DFT results

According to PET-OMat-S (machine-learned potential), CoPt2NiAl4 (space group Amm2) has a volume of 13.4 Å³/atom.
At the MACE-MPA-0 (machine-learned potential) level, PdPtGeSi (space group Pm) (-2.4% strain applied along the [001] axis) shows a volume of 15.7 Å³/atom.
At the revPBE level, Hf2MoN3 (space group Immm) (under an applied pressure of 12 GPa) shows a volume of 11.0 Å³/atom.
According to DFT (LDA), Cd4Te3Se (space group P-43m) (+1.5% biaxial strain in the (111) plane) has a volume of 32.1 Å³/atom.
According to DFT (LDA), Ag2Cu2PF (space group P4mm) (under an applied pressure of 10 GPa) has a volume of 12.6 Å³/atom.
According to PET-MAD-S 1.6 (machine-learned potential), ordered Hf1.5Ti0.5AlC (space group P-3m1) (ordered, space group P-3m1, 0% unlike pairs) has a volume of 15.7 Å³/atom.
According to PBE+U, Bi2V2O7 (space group Fd-3m) has a volume of 12.6 Å³/atom.
According to DFT-PBE, NaAlTe2 (space group I4/mcm) has a volume of 30.0 Å³/atom.
At the SevenNet-0 (machine-learned potential) level, MnVAs2Br2 (space group Pm) (remark: doubtful: it relaxed to a cell whose proportions differ from the given one's by over 8%) shows a volume of 20.5 Å³/atom.
At the DFT-PBEsol level, Sn2O3 (space group P2_1/c) shows a volume of 13.9 Å³/atom.
At the CHGNet 0.3.0 (machine-learned potential) level, WTaCo6 (space group P-6m2) (under an applied pressure of 20 GPa) shows a volume of 10.9 Å³/atom.
According to MACE-MPA-0 (machine-learned potential), Nb3Mo3CN5 (space group P3m1) (remark: doubtful: it relaxed to a cell whose proportions differ from the given one's by over 8%) has a volume of 10.8 Å³/atom.
At the DFT-PBEsol level, RuNiGe2 (space group P21/m) (+2.4% biaxial strain in the (001) plane) shows a volume of 14.2 Å³/atom.
According to DFT-PBEsol, ordered NiGe0.25Si0.75 (space group R3) ((0001) plane strained biaxially by -2.4%) has a volume of 11.3 Å³/atom.
At the rVV10 level, Sn2PtS3Se3 (space group Cm) ((001) plane strained biaxially by +1.6%) shows a volume of 23.8 Å³/atom.
At the DFT-PBE level, Ti3Nb2Mn7 (space group P-3m1) shows a volume of 13.5 Å³/atom.
At the WC level, Nb4Sb2O (space group P-6m2) shows a volume of 18.5 Å³/atom.
At the DFT-PBEsol level, Zn7S6Se (space group Imm2) ((001) plane strained biaxially by -1.5%) shows a volume of 19.4 Å³/atom.
According to DFT-PBE, NaCl-type YBi has a volume of 31.7 Å³/atom.
At the DFT (LDA) level, ordered Mg0.75Cd0.25F2 (space group Pmmm) shows a volume of 11.9 Å³/atom.
At the DFT-PBEsol level, Cu2ZnSnO4 (space group P-3m1) ((0001) plane strained biaxially by -1%) shows a volume of 12.8 Å³/atom.
At the LAK level, L12 Fe3Pt (space group Pm-3m) shows a volume of 13.8 Å³/atom. Measurements on Fe3Pt (Pm-3m) find a volume of 12.97 Å³/atom (diffraction).
At the DFT-PBE level, Ge9Si (space group R3m) (-1.5% biaxial strain in the (10-10) plane) shows a volume of 22.9 Å³/atom.
At the rev-vdW-DF2 level, ordered W0.5Mo0.5Te2 (space group P-6m2) ((0001) plane strained biaxially by -2.4%) shows a volume of 24.5 Å³/atom.
According to DFT (LDA), TiTaCN (space group R3m) has a volume of 10.1 Å³/atom.
At the MACE-MPA-0 (machine-learned potential) level, Ag3AuCu2Sn2 (space group Amm2) (under an applied pressure of 10 GPa) shows a volume of 16.3 Å³/atom.
At the PW91 level, Pb2FeBiO6 (space group Fm-3m) (under an applied pressure of 5 GPa) (remark: not the ground state) shows a volume of 13.5 Å³/atom.
According to non-SCC DFTB (tight binding), 19H-SiC (space group P3m1) (+2% biaxial strain in the (10-10) plane) has a volume of 10.9 Å³/atom. Measurements on unstrained SiC (P3m1) find a volume of 10.34 Å³/atom (diffraction).
According to DFT (LDA), CsPbI2Br (space group P4/mmm) (under an applied pressure of 2 GPa) has a volume of 40.7 Å³/atom. As measured, CsPbI2Br (P21/m) at ambient pressure has a volume of 48.16 Å³/atom (295 K, diffraction).
At the PET-MAD-S 1.6 (machine-learned potential) level, Cu6SnGe (space group Pmm2) shows a volume of 13.2 Å³/atom.
According to DFT-PBEsol, GdScO3 (space group P3m1) has a volume of 12.4 Å³/atom. Experimentally, GdScO3 (Pnma) has a volume of 12.47 Å³/atom (diffraction).
According to DFT-PBE, luzonite AlGa3As4 (space group P-43m) has a volume of 23.9 Å³/atom.